DFT results

DFT-PBE run on cubic strontium chloride finished: a-axis length = 7.039 Å, ρ = 3.018 g/cm3, average nearest-neighbor distance = 3.048 Å [measured: a = 6.99 Å (CaF2 type), density 3.05 g/cm³ (given as specific gravity)]
DFT-PBE run on Al1 Bi2 Fe1 O6 [R3̄], +1% biaxial strain parallel to (0001) finished: a-axis length = 5.637 Å, lattice parameter c = 13.25 Å, ρ = 8.157 g/cm3, average nearest-neighbor distance = 2.053 Å, min. O–1NN distance = 1.944 Å, first-shell O bond distance (max.) = 2.082 Å
PBE+D3(BJ) run on MoSSe [P3m1], +0.75% biaxial strain in the (0001) plane finished: a-axis length = 3.235 Å, lattice parameter c = 24.73 Å, ρ = 6.134 g/cm3, average nearest-neighbor distance = 2.459 Å, min. S–1NN distance = 2.409 Å, first-shell S bond distance (max.) = 2.420 Å [measured: MoSSe (P3m1): a = 3.25 Å (film, 1 layer, 13 K, STM height profile)]
DFT-PBEsol run on Ti3Mo3C4Si2 [P3m1] finished: a-axis length = 3.040 Å, lattice parameter c = 17.52 Å, ρ = 6.347 g/cm3, average nearest-neighbor distance = 2.188 Å, min. Ti–1NN distance = 2.079 Å, first-shell Ti bond distance (max.) = 2.172 Å
DFT (LDA) run on Nb1 O4 Ru1 [Cmmm] finished: a-axis length = 6.444 Å, unit-cell parameter b = 6.542 Å, lattice parameter c = 3.077 Å, ρ = 6.604 g/cm3, average nearest-neighbor distance = 1.981 Å
DFT-PBEsol run on Mg1 O6 Zn5 [R3] finished: a-axis length = 5.616 Å, lattice parameter c = 15.63 Å, ρ = 5.219 g/cm3, average nearest-neighbor distance = 1.971 Å
rVV10 run on S1 Sb1 Te1 Tl1 [Pmm2] finished: a-axis length = 4.363 Å, unit-cell parameter b = 6.183 Å, lattice parameter c = 13.39 Å, ρ = 6.699 g/cm3, average nearest-neighbor distance = 2.960 Å
DFT-PBEsol run on Co1 O6 Sr2 V1 [P4/mmm], at p = 4 GPa finished: a-axis length = 3.782 Å, lattice parameter c = 7.466 Å, ρ = 5.926 g/cm3, average nearest-neighbor distance = 2.013 Å, min. V–1NN distance = 1.826 Å, first-shell V bond distance (max.) = 1.891 Å
DFT-PBEsol run on magnesium germanium nitride [P3m1] finished: a-axis length = 3.210 Å, lattice parameter c = 5.372 Å, ρ = 4.328 g/cm3, average nearest-neighbor distance = 1.876 Å [measured: MgGeN2 (Pna21): density 4.41 g/cm³ (X-ray density, X-ray powder diffraction)]
DFT-PBEsol run on Ag1 Co1 Si2 [Pmn2₁], at p = 1.5 GPa finished: a-axis length = 3.146 Å, unit-cell parameter b = 5.676 Å, lattice parameter c = 6.083 Å, ρ = 6.816 g/cm3, average nearest-neighbor distance = 2.332 Å, min. Ag–1NN distance = 2.395 Å
DFT-PBEsol run on Nb2AsP [Cm], +1% uniaxial strain along [001] finished: a-axis length = 11.90 Å, unit-cell parameter b = 3.370 Å, lattice parameter c = 10.22 Å, ρ = 7.395 g/cm3, average nearest-neighbor distance = 2.541 Å, min. As–1NN distance = 2.586 Å
DFT-PBE run on Hf2 Mo3 N8 Ti3 [Pm] finished: a-axis length = 6.087 Å, unit-cell parameter b = 3.048 Å, lattice parameter c = 9.048 Å, ρ = 8.905 g/cm3, average nearest-neighbor distance = 2.113 Å, β angle of the conventional unit cell = 90.22 deg
DFT-r2SCAN run on Pb2ZrTiO6 [Fm-3m] finished: a-axis length = 8.093 Å, ρ = 8.139 g/cm3, average nearest-neighbor distance = 2.154 Å
PBE+D3(BJ) run on AlB7P8 [Imm2], at 1.5 GPa finished: a-axis length = 3.258 Å, unit-cell parameter b = 26.32 Å, lattice parameter c = 5.748 Å, ρ = 2.361 g/cm3, average nearest-neighbor distance = 1.875 Å, min. Al–1NN distance = 2.061 Å
DFT-r2SCAN run on Ga2AlAs3 [Imm2] finished: a-axis length = 4.014 Å, unit-cell parameter b = 12.03 Å, lattice parameter c = 5.666 Å, ρ = 4.748 g/cm3, average nearest-neighbor distance = 2.453 Å, min. Al–1NN distance = 2.453 Å
DFT-PBEsol run on tungsten ditelluride, 2D sheet finished: a-axis length = 3.429 Å, unit-cell parameter b = 6.240 Å, average nearest-neighbor distance = 2.728 Å, out-of-plane distance between the outermost atoms = 4.157 Å
DFT-PBE run on Co3 Fe1 Mn1 Pd3 [P4mm], +0.8% biaxial strain parallel to (001) finished: a-axis length = 3.888 Å, lattice parameter c = 7.045 Å, ρ = 9.464 g/cm3, average nearest-neighbor distance = 2.522 Å, min. Mn–1NN distance = 2.641 Å, first-shell Mn bond distance (max.) = 2.805 Å
DFT-PBEsol run on Hf1 N3 Nb1 Ta1 [P3m1] finished: a-axis length = 3.124 Å, lattice parameter c = 7.641 Å, ρ = 12.72 g/cm3, average nearest-neighbor distance = 2.196 Å
DFT-PBE run on C5 Hf2 Nb1 Ti2 [R3m], -0.75% biaxial strain parallel to (0001) finished: a-axis length = 3.159 Å, lattice parameter c = 38.98 Å, ρ = 8.957 g/cm3, average nearest-neighbor distance = 2.221 Å, min. C–1NN distance = 2.193 Å, first-shell C bond distance (max.) = 2.298 Å
rev-vdW-DF2 run on MnPS3 [C2/m], -1.5% uniaxial strain along [010] finished: a-axis length = 6.024 Å, unit-cell parameter b = 10.24 Å, lattice parameter c = 6.718 Å, ρ = 3.059 g/cm3, average nearest-neighbor distance = 2.145 Å, min. P–1NN distance = 2.039 Å [measured: MnPS3 (monoclinic layered, C2/m): a = 6.05, b = 10.52, c = 6.8 Å (powder, 300 K, diffraction, on the paper's own axes)]
DFT-r2SCAN run on Mo3 Nb1 [Cmmm] finished: a-axis length = 3.184 Å, unit-cell parameter b = 4.514 Å, lattice parameter c = 9.009 Å, ρ = 9.767 g/cm3, average nearest-neighbor distance = 2.723 Å, min. Nb–1NN distance = 2.762 Å
DFT-PBE run on tetragonal potassium hexachlorostannate, +3.6% biaxial strain parallel to (001) finished: a-axis length = 7.461 Å, lattice parameter c = 10.21 Å, ρ = 2.393 g/cm3, average nearest-neighbor distance = 2.660 Å, min. Sn–1NN distance = 2.463 Å, first-shell Sn bond distance (max.) = 2.485 Å [measured: unstrained K2SnCl6 (P4/mnc): a = 7.058, c = 9.978 Å (diffraction); unstrained K2SnCl6 (cubic, Fm-3m): density 2.71 g/cm³]
DFT-PBE run on Ni1 Pd4 Si8 Ti3 [Pm], under uniaxial strain of -0.5% in the [100] direction finished: a-axis length = 4.902 Å, unit-cell parameter b = 3.587 Å, lattice parameter c = 13.45 Å, ρ = 6.043 g/cm3, average nearest-neighbor distance = 2.436 Å, min. Si–1NN distance = 2.349 Å
DFT-PBE run on Nb1 S5 Ta1 [Imma], at p = 1.5 GPa finished: a-axis length = 4.816 Å, unit-cell parameter b = 9.449 Å, lattice parameter c = 15.01 Å, ρ = 4.221 g/cm3, average nearest-neighbor distance = 2.336 Å, min. Ta–1NN distance = 2.219 Å
DFT-PBE run on As2 Ga1 In1 [P3m1] finished: a-axis length = 4.211 Å, lattice parameter c = 6.953 Å, ρ = 5.200 g/cm3, average nearest-neighbor distance = 2.543 Å, min. In–1NN distance = 2.626 Å, first-shell In bond distance (max.) = 2.681 Å
DFT-r2SCAN run on Al2 C4 Mo3 Ti3 [P3m1], at p = 5 GPa finished: a-axis length = 3.008 Å, lattice parameter c = 18.51 Å, ρ = 6.107 g/cm3, average nearest-neighbor distance = 2.206 Å, min. C–1NN distance = 2.062 Å, first-shell C bond distance (max.) = 2.206 Å
DFT-r2SCAN run on rock-salt LiBr [Fm-3m], at 1.5 GPa finished: a-axis length = 5.377 Å, ρ = 3.711 g/cm3, average nearest-neighbor distance = 2.688 Å, min. Li–1NN distance = 2.688 Å, first-shell Li bond distance (max.) = 2.688 Å, (V − V0)/V0 = -4.326 % [measured: LiBr (Fm-3m) at ambient pressure: a = 5.49 Å (298 K), density 3.46 g/cm³ (theoretical density)]
DFT-PBE run on Mg5 S8 Zn3 [R3m], at p = 2.5 GPa finished: a-axis length = 3.606 Å, lattice parameter c = 72.65 Å, ρ = 3.496 g/cm3, average nearest-neighbor distance = 2.561 Å, min. Mg–1NN distance = 2.566 Å, first-shell Mg bond distance (max.) = 2.639 Å
DFT-PBEsol run on elpasolite cesium sodium yttrium chloride finished: a-axis length = 10.66 Å, ρ = 3.240 g/cm3, average nearest-neighbor distance = 2.848 Å [measured: a = 10.74 Å (diffraction)]
DFT-PBE run on Hf1 O8 Si2 Sn1 [I4̄m2], +3% biaxial strain parallel to (110) finished: a-axis length = 6.615 Å, lattice parameter c = 6.248 Å, ρ = 5.860 g/cm3, average nearest-neighbor distance = 1.744 Å, min. Sn–1NN distance = 2.137 Å, first-shell Sn bond distance (max.) = 2.349 Å
DFT (LDA) run on S2 Te1 Zn3 [P3m1], -2% biaxial strain parallel to (0001) finished: a-axis length = 3.840 Å, lattice parameter c = 9.746 Å, ρ = 5.175 g/cm3, average nearest-neighbor distance = 2.329 Å, min. Te–1NN distance = 2.499 Å, first-shell Te bond distance (max.) = 2.586 Å
DFT-PBEsol run on lead metaniobate [R3], +1.5% biaxial strain parallel to (0001) finished: a-axis length = 10.63 Å, lattice parameter c = 11.48 Å, ρ = 6.508 g/cm3, average nearest-neighbor distance = 1.975 Å, min. Pb–1NN distance = 2.300 Å, first-shell Pb bond distance (max.) = 3.015 Å [measured: unstrained PbNb2O6 (phase not stated): density 6.6 g/cm³ (298 K)]